[DFT (PBEsol)] PuCo2 [Fd-3m] (remark: doubtful): average volume per atom = 13.8 Å3/atom [measured: volume = 14.55 Å³/atom (diffraction)]
[r²SCAN+D3(BJ)] trigonal ordered Ge0.5Sn0.5STe [No. 164]: average volume per atom = 25.9 Å3/atom
[DFT (PBEsol)] tetragonal Hg3NiTi8 [No. 123]: wavenumber of the lowest-lying optical phonon at the Brillouin zone centre (negative if imaginary) = 36.48 1/cm
[DFT (PBEsol)] PdGe3P4 [I-42m]: average volume per atom = 20.0 Å3/atom
[hybrid DFT (HSE06)] V2GaC [P63/mmc], +2.4% biaxial strain in the (10-10) plane: computed energy band gap = 0.00 eV
[PET-MAD-S 1.6 (machine-learned potential)] CuAg3Cd2Ge2S2Te6 [P1], at 8 GPa: average volume per atom = 23.3 Å3/atom
[PBEsol+DMFT] orthorhombic Al3PtTi2 [No. 65], under +3% shear between [100] and [010]: computed energy band gap = 0.00 eV
[hybrid DFT (HSE06)] trigonal SnVW2S8 [No. 156]: magnetic moment per atom = 0.09 μ_B/atom
[DFT (r2SCAN)] LaNi2GeSb [P4/nmm]: average volume per atom = 18.6 Å3/atom
[r²SCAN+rVV10] cubic Ni2La2O7 [No. 227]: formation energy per atom = -2.12 eV atom⁻¹
[r²SCAN+D3(BJ)] C26H10F4S4 [P21/c], at 1.5 GPa: computed energy band gap = 2.04 eV
[MACE-MPA-0 (machine-learned potential)] monoclinic NbHfMgC [No. 10]: average volume per atom = 17.2 Å3/atom
[PET-OMat-S (machine-learned potential)] Cu2InSn [Pmc21]: θD from the mean sound velocity = 214.0 K
[EAM (force field)] Au2Cu [Fmmm], I4mm order: relative energy vs. I4/mmm ordering = 0.000 meV atom⁻¹
[PET-OMat-S (machine-learned potential)] cubic HgNa [No. 221], P = 4 GPa: enthalpy difference with respect to the Pmma structure = 7.900 meV atom⁻¹
[DFT (PBEsol)] tetragonal Hg4CoY5 [No. 123]: magnetic moment per atom = 0.05 μ_B/atom
[rev-vdW-DF2] orthorhombic Pd2Se3 [No. 63]: formation energy per atom = -0.26 eV atom⁻¹
[HSE06+D3] Hf3ZrS8 [R-3m], +3.6% uniaxial strain along [1-100], other dimensions held: CBM effective mass = 0.52 m_0
[PET-OMat-S (machine-learned potential)] monoclinic La6P3As2Bi [No. 12]: average volume per atom = 29.8 Å3/atom
[DFT (r2SCAN)] monoclinic PbSnPd6Zn4 [No. 12]: average volume per atom = 15.7 Å3/atom
[DFT (PBEsol)] tetragonal PdMn2Ti3 [No. 123]: lattice constant a = 2.984 Å, unit cell dimension c = 9.086 Å, density = 7.385 g/cm3, mean nearest-neighbor separation = 2.545 Å
[DFT (r2SCAN)] tetragonal Rb2TeCl4Br2 [No. 139], using the Cs2TeCl4Br2 cell parameters: orientationally averaged effective hole mass (harmonic average) = 1.437 m_0
[DFT (r2SCAN)] RePt3 [P63/mmc]: G_Hill = 110.0 GPa, Young's modulus (Voigt–Reuss–Hill average) = 294.4 GPa, C11 = 464.3 GPa, C12 = 232.4 GPa, C13 = 207.0 GPa, C33 = 518.5 GPa
[DFT (r2SCAN)] ZrPtSb [Pnma] (remark: doubtful: it relaxed to a cell whose proportions differ from the given one's by over 8%): average volume per atom = 20.1 Å3/atom